DFT results

- InGaSe2I2 (space group Cm), -1.5% biaxial strain in the (010) plane: DFT-LDA softest optical mode frequency at q = 0 (negative if unstable) 29.91 1/cm
- Ta$_2$Pd (space group I4/mmm): PET-OMat-S (machine-learned potential) (remark: without LO-TO splitting) highest phonon wavenumber at q = 0 (without LO–TO splitting) 161 1/cm
- Sc$_3$Co$_2$Ni (space group P4/mmm): r²SCAN+rVV10 DOS within ~0.4 eV of E$_F$ 0.404 states/eV per atom, spin polarization near E$_F$ 26.83 %, largest local spin magnetic moment μ$_{spin}$ 1.151 Bohr magnetons
- Hf1 Ni1 Si3 Zr1 (space group Amm2): MACE-MPA-0 (machine-learned potential) softest optical mode frequency at q = 0 (negative if unstable) 108.9 1/cm
- Li$_2$PbSSe$_2$ (space group Cmc2$_1$): DFT (r2SCAN) formation energy -0.8 eV per atom
- MoSiB4 (space group Immm): DFT (PBEsol) (remark: without LO-TO splitting) highest phonon wavenumber at q = 0 (without LO–TO splitting) 935 1/cm
- C16 FeZr$_2$: HISS atomic volume 19 Å³ per atom [observed: volume = 19.01 Å³/atom (diffraction)]
- Hf$_2$SnSe$_6$ (space group P-3m1), +1.5% biaxial strain in the (0001) plane: N12-SX calculated min. direct gap 1.873 eV
- Hf4PdAl (space group I422): rVV10 formation energy -0.3 eV per atom
- Ba$_3$SSe$_2$ (space group Immm): DFT (r2SCAN) crystal density 4.691 g/cc, mean nearest-neighbour distance 3.262 Å, unit-cell parameter a 4.644 Å, unit-cell edge length b 6.580 Å, cell length c 13.95 Å, mean distance between the barium site and the 6 closest atoms 3.287 Å
- Y$_4$ZrTa$_3$As$_4$ (space group C2/m): DFT (PBEsol) (remark: doubtful) DOS within ~0.4 eV of E$_F$ 0.685 states/eV per atom, YZrAs–YTaAs mixing energy (I4/mmm endmembers as reference) 8.598 meV atom⁻¹
- HfSnO$_4$ (space group Cmmm): TM atomic volume 12 Å³ per atom